Simulation summary

- Ca3PCl3 (space group No. 221): DFT-PBEsol theoretical density 2.411 g/cm^3, ⟨dNN⟩ 2.809 Å, a 5.619 Å, average of the 4 shortest interatomic distances from the Cl site 2.809 Å; vs measured: a = 5.683 Å (diffraction)
- ScTaO4 (space group P-4m2): DFT (r2SCAN) hole conductivity effective mass (directional harmonic mean) 1.206 m₀
- CoPtOSe (space group No. 160), uniaxial [1-100] strain of +1.5%: DFT-PBE (remark: doubtful) density of states within about 0.2 eV of the Fermi energy 0.437 states/eV per atom
- Al3GaO6 (space group No. 6): PET-OMAD-S (machine-learned potential) average volume per atom 9 Å^3/atom
- Cu3IrW2Ti2 (space group No. 107): DFT-PBEsol calculated band gap 0.0 eV
- CuCo6 (space group No. 166), ε_biax = +2% in the (0001) plane: DFT-PBEsol density of states within about 0.2 eV of the Fermi energy 0.992 states/eV per atom, DOS spin polarization near EF -68.00 %, largest atomic spin magnetic moment 1.686 μ_B, strain-induced change in total energy 12.54 meV atom⁻¹, mean biaxial stress (tension positive) 8.853 GPa
- TiMnO3-II: DFT-PBEsol (remark: not the ground state) theoretical density 4.765 g/cm^3, ⟨dNN⟩ 1.911 Å, a 5.148 Å, c-axis lattice parameter 13.74 Å, average of the 6 shortest interatomic distances from the Ti site 1.995 Å; vs measured: density = 4.68 g/cm³ (LiNbO3 structure (TiMnO3-II)), a = 5.205, c = 13.7 Å (LiNbO3 structure (TiMnO3 II))
- Cu2Li2NCl (space group No. 71), ε_biax = +1% in the (010) plane: DFT-PBEsol calculated band gap 1.7 eV
- ScSb3SeTe5 (space group No. 8): PBE+D3(BJ) ΔEf -0.4 eV/atom
- Y3Sc4InN8 (space group Pm): RPBE (remark: doubtful: it includes the strain energy of another functional's geometry) ΔEf -1.3 eV/atom
- Mo2LaLiO8 (space group No. 82): DFT-PBE (remark: doubtful) hole conductivity effective mass (directional harmonic mean) 2.263 m₀
- ReMo (space group No. 156), under an applied pressure of 16 GPa: DFT-PBE a 2.737 Å, c-axis lattice parameter 9.065 Å, theoretical density 15.94 g/cm^3, ⟨dNN⟩ 2.711 Å, distance from molybdenum to the closest atom in its first coordination shell 2.737 Å, maximum distance from Mo to its first-shell neighbors 2.830 Å
- 2H-SiC (space group No. 186), ε_biax = +2.4% in the (10-10) plane: DFT-PBEsol average volume per atom 11 Å^3/atom; vs measured: unstrained SiC (P63mc): volume = 10.34 Å³/atom (diffraction)
- BiHfSrKO6 (space group No. 216), ε_biax = +0.75% in the (111) plane: DFT-PBE strain-induced change in total energy 1.096 meV atom⁻¹, mean biaxial stress (tension positive) 1.829 GPa
- HfSb (space group No. 221): DFT-PBEsol theoretical density 11.60 g/cm^3, ⟨dNN⟩ 3.034 Å, a 3.503 Å, average of the 8 shortest interatomic distances from the Sb site 3.034 Å
- Ti2N2O (space group No. 36): DFT (LDA) (remark: doubtful: it includes the strain energy of another functional's geometry) ΔEf -2.0 eV/atom
- InLuO3 (space group No. 12): r2SCAN+rVV10 calculated band gap 3.0 eV
- ZrTiV2N4 (space group P2/m), -1.2% biaxial strain in the (001) plane: DFT (r2SCAN) (remark: doubtful) density of states within about 0.2 eV of the Fermi energy 0.505 states/eV per atom, strain-induced change in total energy 4.852 meV atom⁻¹, mean biaxial stress (tension positive) -6.504 GPa
- Co4Ir (space group No. 139): DFT-PBE magnetization M 1.3 μ_B/atom
- BiLi2AsF12 (space group No. 2): DFT-PBE bulk modulus K 13 GPa
- GaAuO2 (space group No. 156), at the lattice parameters of AgGaO2: DFT-PBE (remark: doubtful) density of states within about 0.2 eV of the Fermi energy 0.316 states/eV per atom
- MgCd4Se5 (space group I-4m2), -1% uniaxial strain along [110]: vdW-DF-cx strain-induced change in total energy 0.186 meV atom⁻¹, applied uniaxial stress (σ > 0 for tension) -0.207 GPa
- rock-salt SnS (space group Fm-3m): DFT-PBE theoretical density 5.020 g/cm^3, ⟨dNN⟩ 2.921 Å, a 5.843 Å, average of the 6 shortest interatomic distances from the Sn site 2.921 Å; vs measured: a = 5.8 Å (diffraction); SnS (Pnma): density = 5.08 g/cm³ (288 to 298 K)
- cubic TiPbO3 (space group No. 221), optimization started from an orthorhombic Pmmm cell: DFT (LDA) (remark: without LO-TO splitting) highest-frequency Γ mode without LO–TO splitting 509 cm-1; vs measured: TiPbO3 (tetragonal perovskite, P4mm): highest zone-centre phonon = 626.8 cm⁻¹ (ceramic, 300 K, unpolarised Raman)
- hcp Ru (space group P63/mmc): DFT-PBE average vF 6.698 10⁵ m/s
- Ni (space group No. 225), ε_biax = -0.5% in the (111) plane: DFT-PBE average volume per atom 11 Å^3/atom; vs measured: unstrained Ni (Fm-3m): volume = 10.94 Å³/atom (diffraction)
- Mo3VS6Se2 (space group No. 6): r2SCAN+D3(BJ) ΔEf -1.0 eV/atom
- SnHfSe4 (space group No. 65): DFT-PBEsol density of states within about 0.2 eV of the Fermi energy 0.188 states/eV per atom
- AlCuRu (space group No. 216), ε_biax = -1.5% in the (111) plane: PET-MAD-S 1.6 (machine-learned potential) (remark: without LO-TO splitting) highest-frequency Γ mode without LO–TO splitting 293 cm-1
- MoWN2 (space group No. 25), ε_biax = +3% in the (001) plane: DFT-PBEsol average volume per atom 10 Å^3/atom
- rock-salt MgO: DFT-PBE maximum zone-centre phonon frequency ω_max of the modelled cell 551.4 cm-1
- Sn2CdPbS4 (space group No. 12): DFT-PBEsol calculated direct band gap 0.646 eV